Computed values

Within MACE-MPA-0 (machine-learned potential), ilmenite-type MnSnO$_{3}$ ((0001) in-plane biaxial strain of +1.5%) is found to have an energy difference ΔE with respect to the unstrained lattice of 5.428 meV/atom and a mean in-plane normal stress in the tension-positive convention of 4.595 GPa.

Within DFT (PBEsol), AlTaO4 (P-4m2) (at 4.5 GPa) is found to have a cell volume per atom of 9.6 Å³ per atom. Measurements on AlTaO4 (C2/m) at ambient pressure find a volume of 11.73 Å³/atom (diffraction).